Simulation summary

Hf₃GeO₈ (space group #215); PET-OMAD-S+D3(BJ) (machine-learned potential); mean lattice thermal conductivity at 300 K 7.431 W/(m K); mean lattice thermal conductivity at 300 K with a single isotope of each element 7.458 W/(m K)
lithium oxide LiO (space group #189), under uniaxial strain of +3% in the [11̄00] direction; PET-OMAD-S (machine-learned potential); mean lattice thermal conductivity at 300 K 5.135 W/(m K); lattice thermal conductivity across the c axis at 300 K 4.088 W/(m K); lattice thermal conductivity along the c axis at 300 K 7.230 W/(m K); mean lattice thermal conductivity at 300 K with a single isotope of each element 5.150 W/(m K)
Al₃PSb₂ (space group #44), (001) in-plane biaxial strain of +3%; PET-OMat-S (machine-learned potential); mean lattice thermal conductivity at 300 K 26.01 W/(m K); mean lattice thermal conductivity at 300 K with a single isotope of each element 26.55 W/(m K)
ZnCN2 (space group C2/m); r2SCAN meta-GGA; mean lattice thermal conductivity at 300 K 5.831 W/(m K); mean lattice thermal conductivity at 300 K with a single isotope of each element 5.868 W/(m K)
anatase-type SnO2 (space group I41/amd); r2SCAN meta-GGA; mean lattice thermal conductivity at 300 K 23.93 W/(m K); lattice thermal conductivity across the c axis at 300 K 26.93 W/(m K) [lab value: SnO2 (P42/mnm): thermal conductivity 30.3 W/(m K) (ceramic, 311 K, 98% SnO2, bulk density 6.62 g/cm3); SnO2 (rutile, P42/mnm): thermal conductivity 55 W/(m K) (in the basal plane)]
c-BN; r2SCAN+rVV10; mean lattice thermal conductivity at 300 K 833.4 W/(m K); mean lattice thermal conductivity at 300 K with a single isotope of each element 1828 W/(m K) [lab value: thermal conductivity 6 W/(cm K) (cubic, 300 K)]
indium phosphide InP; PET-MAD-S 1.6 (machine-learned potential); mean lattice thermal conductivity at 300 K 74.43 W/(m K); mean lattice thermal conductivity at 300 K with a single isotope of each element 75.19 W/(m K) [lab value: thermal conductivity 0.68 W/(cm K) (300 K, n-type)]
NaMgAsO₄ (space group #82); r2SCAN meta-GGA; mean lattice thermal conductivity at 300 K 3.988 W/(m K); lattice thermal conductivity across the c axis at 300 K 4.375 W/(m K); lattice thermal conductivity along the c axis at 300 K 3.213 W/(m K); mean lattice thermal conductivity at 300 K with a single isotope of each element 3.992 W/(m K)
Ga₂AlPAs₂ (space group #119), (001) in-plane biaxial strain of +1.6%; PET-OMAD-S (machine-learned potential); mean lattice thermal conductivity at 300 K 30.56 W/(m K); lattice thermal conductivity across the c axis at 300 K 34.56 W/(m K); mean lattice thermal conductivity at 300 K with a single isotope of each element 31.16 W/(m K)
Cd₂TeSe (space group #115); r2SCAN meta-GGA; mean lattice thermal conductivity at 300 K 4.799 W/(m K); lattice thermal conductivity across the c axis at 300 K 4.868 W/(m K); lattice thermal conductivity along the c axis at 300 K 4.662 W/(m K); mean lattice thermal conductivity at 300 K with a single isotope of each element 4.867 W/(m K)
AlBN₂ (space group #26), (100) in-plane biaxial strain of -3.6%; PET-OMat-S (machine-learned potential); mean lattice thermal conductivity at 300 K 36.78 W/(m K); mean lattice thermal conductivity at 300 K with a single isotope of each element 37.22 W/(m K)
sodium scandium selenide NaScSe₂ (space group #166); r2SCAN meta-GGA; mean lattice thermal conductivity at 300 K 5.323 W/(m K); lattice thermal conductivity across the c axis at 300 K 6.662 W/(m K); lattice thermal conductivity along the c axis at 300 K 2.646 W/(m K); mean lattice thermal conductivity at 300 K with a single isotope of each element 5.462 W/(m K)
sodium lithium zinc selenide NaLiZnSe₂ (space group #156); r2SCAN meta-GGA; mean lattice thermal conductivity at 300 K 2.768 W/(m K); lattice thermal conductivity across the c axis at 300 K 3.465 W/(m K); lattice thermal conductivity along the c axis at 300 K 1.373 W/(m K); mean lattice thermal conductivity at 300 K with a single isotope of each element 2.820 W/(m K)
InAl2PAs2 (space group P3m1), +2% uniaxial strain along [0001]; PET-MAD-S 1.6 (machine-learned potential); mean lattice thermal conductivity at 300 K 22.12 W/(m K); lattice thermal conductivity across the c axis at 300 K 26.16 W/(m K); lattice thermal conductivity along the c axis at 300 K 14.06 W/(m K); mean lattice thermal conductivity at 300 K with a single isotope of each element 22.14 W/(m K)
kesterite Cu₂ZnSnSe₄ (space group #82); PET-OMAD-S (machine-learned potential); mean lattice thermal conductivity at 300 K 6.414 W/(m K); lattice thermal conductivity across the c axis at 300 K 6.300 W/(m K); lattice thermal conductivity along the c axis at 300 K 6.643 W/(m K); mean lattice thermal conductivity at 300 K with a single isotope of each element 6.497 W/(m K) [lab value: thermal conductivity 3.75 W/(m K) (at slightly above 300 K, on a pressed powder), thermal conductivity 3.3 W/(m K) (300 K)]
magnesium zinc oxide MgZnO₂ (space group #166); r2SCAN meta-GGA; mean lattice thermal conductivity at 300 K 12.38 W/(m K); lattice thermal conductivity across the c axis at 300 K 13.25 W/(m K); lattice thermal conductivity along the c axis at 300 K 10.63 W/(m K); mean lattice thermal conductivity at 300 K with a single isotope of each element 12.74 W/(m K)